DFT results

Q: What does r²SCAN+D3(BJ) give for Te_{Nb} (q = 0) in NbZrTe4 (C2/m) (36-atom supercell)?
A: The N(E) within ~0.4 eV of EF is 0.462 states/eV per atom.

Task: estimate the LDA result for v_{Au} (q = 0) (next to 1 Co, 1 Cu and 6 Sn) in Sn6Cu3Au2Co (P3m1) (36-atom supercell).
Answer: N(E) within ~0.4 eV of EF 0.471 states/eV per atom

Task: estimate the HISS result for Cd_{Al} (5-fold site) in Al3MgBa2Ge4 (C222) (1 in every 9 substituted).
Answer: N(E) within ~0.4 eV of EF 0.215 states/eV per atom

Q: What does r2SCAN give for v_{Ba} (q = 0) in InCu2Ba (R-3m) (32-atom supercell)?
A: The N(E) within ~0.4 eV of EF is 0.521 states/eV per atom.

Task: estimate the r²SCAN+D4 result for Cl substituting for O in SrLa2AlO (P2/m) (1 in 6).
Answer: N(E) within ~0.4 eV of EF 0.531 states/eV per atom

Q: What does LDA give for rock-salt ScN (Fm-3m)?
A: The N(E) within ~0.4 eV of EF is 0.042 states/eV per atom.

Q: What does HISS give for tetragonal yttrium dicarbide?
A: The N(E) within ~0.4 eV of EF is 0.214 states/eV per atom.

Q: What does r2SCAN give for a neutral In vacancy in MgAuIn (P-62m) (27-atom cell)?
A: The N(E) within ~0.4 eV of EF is 0.307 states/eV per atom.

Task: estimate the HSE12 result for Ru_{Ni} (next to 3 Ge, 3 Ni, 1 Pt and 3 Si) in Ni5Pt3Ge3Si5 (Cm) (1 in every 10 substituted).
Answer: N(E) within ~0.4 eV of EF 0.195 states/eV per atom

Q: What does HSE12 give for Zn2AuPd8 (C2/m)?
A: The N(E) within ~0.4 eV of EF is 0.395 states/eV per atom.

Q: What does MGGAC give for O_{i} (q = 0) in PtBaN (P42/mmc) (24-atom supercell)?
A: The N(E) within ~0.4 eV of EF is 0.327 states/eV per atom.

Q: What does optB86b-vdW give for a neutral W-on-Cu antisite (14-fold site) in WRuCu2Al6 (Amm2) (30-atom cell)?
A: The N(E) within ~0.4 eV of EF is 0.412 states/eV per atom.

Q: What does GFN1-xTB (tight binding) give for Sn substituting for Ge (site 2 of 5) in Ge5Si2C9 (P1) (1 in 15) (remark: doubtful: it relaxed to a cell whose proportions differ from the given one's by over 8%)?
A: The N(E) within ~0.4 eV of EF is 0.191 states/eV per atom.

Task: estimate the r²SCAN-L result for Sc_{i} (q = 0) in ScY3O (Pm-3m) (35-atom supercell).
Answer: N(E) within ~0.4 eV of EF 1.125 states/eV per atom

Task: estimate the HISS result for v_{Ni} (q = 0) in NiCoLa2N (P4/mmm) (30-atom supercell).
Answer: N(E) within ~0.4 eV of EF 0.407 states/eV per atom

Q: What does SCAN+rVV10 give for Au_{Cu} (site 2 of 2) in ZnCu3 (I4/mmm) (1 in every 24 substituted)?
A: The N(E) within ~0.4 eV of EF is 0.265 states/eV per atom.

Q: What does r2SCAN give for NiFeMn2 (P4/mmm)?
A: The N(E) within ~0.4 eV of EF is 0.486 states/eV per atom, the spin polarization around the Fermi energy is 71.49 % and the largest single-site spin moment (m_max) is 3.529 μ_B.

Task: estimate the r2SCAN result for AlCu4Au5 (P4/mmm).
Answer: N(E) within ~0.4 eV of EF 0.274 states/eV per atom

Task: estimate the PBEsol result for Ga_{In} in InRh4NbMg2 (P4/mmm) (1 in every 4 substituted).
Answer: N(E) within ~0.4 eV of EF 0.335 states/eV per atom

Experiment gives ZnV2O4 (I41/amd) an ordered moment of 0.65 μB (for V, 1.8 K, neutron powder diffraction).
Q: What does HSE06 give for ZnV2O4 (I41/amd) (remark: not the ground state)?
A: The N(E) within ~0.4 eV of EF is 0.011 states/eV per atom and the largest single-site spin moment (m_max) is 1.672 μ_B.

Q: What does SG4 give for AgMo7 (P4/mmm)?
A: The N(E) within ~0.4 eV of EF is 0.833 states/eV per atom.

Q: What does HSE06 give for v_{Rh} (q = 0) (site 1 of 2) in CuRh3 (I4/mmm) (32-atom supercell)?
A: The N(E) within ~0.4 eV of EF is 0.799 states/eV per atom.

Q: What does HISS give for v_{Ir} (q = 0) in RhIr (R-3m) (32-atom supercell)?
A: The N(E) within ~0.4 eV of EF is 0.694 states/eV per atom.

Task: estimate the LDA result for Ag3GaBi3S8 (R-3m).
Answer: N(E) within ~0.4 eV of EF 0.291 states/eV per atom